{"formula": "Li5PO", "sg": "F-43m", "xc": "PBE", "hole conductivity effective mass (directional harmonic mean) [m₀]": 0.300}
{"formula": "KLaTiO4", "sg": "P4/nmm", "case": "-2% biaxial strain in the (001) plane", "xc": "LDA", "calculated smallest valence-to-conduction band gap at the same k-point [eV]": 2.506, "experiment": "unstrained KLaTiO4 (P4/nmm): band gap 4.09 eV (powder)"}
{"formula": "EuZnSe2", "sg": "Pnma", "xc": "PBE+U", "heat of formation [eV atom⁻¹]": -1.5}
{"formula": "MgSb2O6", "sg": "P-42_1m", "xc": "PBE", "energy per atom referenced to the P42/mnm atomic arrangement [meV atom⁻¹]": 127.6}